Calculated properties

crystal; symmetry; functional; calculated VBM–CBM gap [eV]; observed
Rh6MgCa3B2; R-3m, no. 166; DFT (r2SCAN); 0.00; -
PbLuCuS3; Cmcm; hybrid DFT (HSE06); 2.31; -
cubic perovskite RbPbCl3; Pm-3m; hybrid DFT (HSE06); 2.83; -
Mn2LiP2; P-4m2, no. 115; DFT (r2SCAN); 0.00; -
KNaVF6; P4/nmm; DFT (r2SCAN); 0.84; -
LaMgNi4B4; C2; DFT (r2SCAN); 0.00; -
Au2PtCl4; C2/m, no. 12; hybrid DFT (HSE06); 2.71; -
SnPtTl2Se4; I4/mcm, no. 140; hybrid DFT (HSE06); 0.70; -
SrMg2N2; P-3m1; HSE06+D3; 3.10; -
NaSb4F13; P1; r²SCAN+D3; 4.83; -
PbBa3S4; Pmmm, no. 47; r²SCAN+rVV10; 2.45; -
LiZrIrSn; F-43m; hybrid DFT (HSE06); 0.00; -
YKGeS4; P21, no. 4; hybrid DFT (HSE06); 3.46; band gap 3.15 eV
RbTaMoO6; Ima2; hybrid DFT (HSE06); 4.10; -
Ag3NaTe2; P321, no. 150; r²SCAN+rVV10; 0.77; -
orthorhombic potassium chlorate(VII); -; DFT (r2SCAN); 6.76; band gap 6.0 eV (approximate value)